Sb2Se2Te (space group R-3m, no. 166) by LDA -> G_H 29.86 GPa, E_Hill 74.11 GPa, C11 96.12 GPa, C12 28.24 GPa, C13 32.02 GPa, C33 60.74 GPa
Ca4SnBi (space group P4mm) by PET-MAD-S 1.6 (machine-learned potential) -> G_H 20.90 GPa, E_Hill 50.79 GPa, C11 53.37 GPa, C12 8.51 GPa, C13 19.11 GPa, C33 75.07 GPa
galena (PbS) (space group Fm-3m) by PBEsol -> G_H 33.19 GPa, E_Hill 84.15 GPa, C11 149.4 GPa, C12 15.79 GPa, C44 19.93 GPa [measured: shear modulus = 32.6 GPa (galena), Young's modulus = 68.95 GPa (polycrystal, PECS sintered, resonant ultrasound spectroscopy), C11 = 124 GPa, C12 = 29.8 GPa (300 K), C44 = 25 GPa (galena, single crystal, 298 K)]
Hg7ZnSe3Te5 (space group R3m, no. 160) by Stillinger-Weber (force field) -> G_H 16.32 GPa, E_Hill 43.86 GPa, C11 71.73 GPa, C12 36.52 GPa, C13 33.23 GPa, C33 71.82 GPa
marcasite-type RuAs2 (space group Pnnm) by PBEsol -> G_H 114.9 GPa, E_Hill 281.3 GPa, Voigt-Reuss-Hill Poisson ratio ν_VRH 0.224, polycrystalline longitudinal elastic wave velocity v_l 6.208 km/s, S-wave velocity of the polycrystalline material 3.703 km/s
C3GeSi6 (space group R3m, no. 160) by GFN1-xTB (tight binding) -> G_H 60.81 GPa, E_Hill 155.7 GPa, C11 188.4 GPa, C12 62.63 GPa, C13 76.67 GPa, C33 274.9 GPa
ZnZrO3 (space group R3c, no. 161) by rigid-ion Morse (force field) -> G_H 98.89 GPa, E_Hill 250.8 GPa, C11 308.9 GPa, C12 114.3 GPa, C13 123.3 GPa, C33 283.7 GPa
Ag3Bi2ScSe6 (space group P-3m1, no. 164) by PET-MAD-S 1.6 (machine-learned potential) -> G_H 19.53 GPa, E_Hill 52.94 GPa, C11 98.49 GPa, C12 47.20 GPa, C13 46.09 GPa, C33 76.48 GPa
CuAu-ordered Ga2PAs (space group P-4m2, no. 115) by r²SCAN -> G_H 56.60 GPa, E_Hill 138.7 GPa, C11 177.5 GPa, C12 27.57 GPa, C13 55.39 GPa
Ta2VC2Si (space group I4mm, no. 107) by MACE-MPA-0 (machine-learned potential) -> G_H 97.21 GPa, E_Hill 256.4 GPa, C11 390.0 GPa, C12 192.7 GPa, C13 136.4 GPa, C33 413.2 GPa
Li2CoGeO4 (space group P2/m, no. 10) by rigid-ion Morse (force field) -> G_H 68.96 GPa, E_Hill 176.7 GPa, Voigt-Reuss-Hill Poisson ratio ν_VRH 0.281, polycrystalline longitudinal elastic wave velocity v_l 6.827 km/s, S-wave velocity of the polycrystalline material 3.768 km/s, θ_D^el 602.1 K
InGaSb2 (space group P3m1, no. 156) by PBE (remark: doubtful) -> G_H 22.50 GPa, E_Hill 56.73 GPa, C11 71.23 GPa, C12 25.99 GPa, C13 18.70 GPa, C33 86.32 GPa
CdHgZn2S4 (space group P3m1, no. 156), P3m1 order with 30% unlike pairs by Stillinger-Weber (force field) -> G_H 32.37 GPa, E_Hill 85.85 GPa, C11 133.7 GPa, C12 59.45 GPa, C13 55.90 GPa, C33 130.8 GPa
B2 CoAl, on the lattice of CoFe by CHGNet 0.3.0 (machine-learned potential) -> G_H 64.66 GPa, E_Hill 174.4 GPa, C11 260.2 GPa, C12 158.6 GPa, C44 75.98 GPa, Voigt-Reuss-Hill Poisson ratio ν_VRH 0.349 [measured: unstrained CoAl (B2, Pm-3m): Young's modulus = 294 GPa]
zinc-blende CdS (space group F-43m, no. 216) by PBE+D3(BJ) -> G_H 15.72 GPa, E_Hill 43.33 GPa, C11 70.40 GPa, C12 53.77 GPa, C44 24.05 GPa [measured: CdS (hexagonal, P63mc): shear modulus = 15 GPa (polycrystal, 293 K), Young's modulus = 42 GPa (polycrystal, 293 K)]
wurtzite InP (space group P63mc) by GFN1-xTB (tight binding) -> G_H 25.55 GPa, E_Hill 68.07 GPa, C11 103.4 GPa, C12 51.91 GPa, C13 43.14 GPa, C33 126.5 GPa [measured: InP (F-43m): shear modulus = 34.3 GPa (isotropic average of measured elastic constants), Young's modulus = 89 GPa]
Hf3Ge (space group Pm-3n, no. 223) by PET-OMat-S (machine-learned potential) -> G_H 44.16 GPa, E_Hill 116.4 GPa, C11 195.6 GPa, C12 62.06 GPa, C44 33.29 GPa, Voigt-Reuss-Hill Poisson ratio ν_VRH 0.318
W2TeO9 (space group P4/mmm, no. 123) by PET-OMat-S (machine-learned potential) -> G_H 130.0 GPa, E_Hill 317.4 GPa, C11 567.0 GPa, C12 10.25 GPa, C13 -1.46 GPa, C33 554.5 GPa
VNi3Si4 (space group Pm, no. 6) by MACE-MPA-0 (machine-learned potential) -> G_H 59.11 GPa, E_Hill 155.9 GPa, Voigt-Reuss-Hill Poisson ratio ν_VRH 0.319, polycrystalline longitudinal elastic wave velocity v_l 6.282 km/s, S-wave velocity of the polycrystalline material 3.241 km/s, θ_D^el 465.3 K
Fe2TiO4 (space group Fd-3m) by PET-OMat-S (machine-learned potential) -> G_H 36.50 GPa, E_Hill 101.5 GPa, C11 195.1 GPa, C12 132.5 GPa, C44 40.47 GPa, Voigt-Reuss-Hill Poisson ratio ν_VRH 0.390
Co10NiIr (space group P3m1, no. 156) by PET-OMat-S (machine-learned potential) -> G_H 99.43 GPa, E_Hill 250.4 GPa, C11 326.1 GPa, C12 118.0 GPa, C13 84.08 GPa, C33 337.5 GPa
GaBSb2 (space group P3m1, no. 156) by PET-OMAD-S (machine-learned potential) -> G_H 35.35 GPa, E_Hill 90.36 GPa, C11 112.2 GPa, C12 42.64 GPa, C13 33.83 GPa, C33 172.9 GPa
Au3Al (space group Pm-3m, no. 221) by PET-OMAD-S (machine-learned potential) -> G_H 9.78 GPa, E_Hill 28.70 GPa, C11 160.0 GPa, C12 136.5 GPa, C44 8.68 GPa, Voigt-Reuss-Hill Poisson ratio ν_VRH 0.467
MgPt3N3F3 (space group Pm, no. 6) by PET-MAD-S 1.6 (machine-learned potential) -> G_H 35.41 GPa, E_Hill 95.02 GPa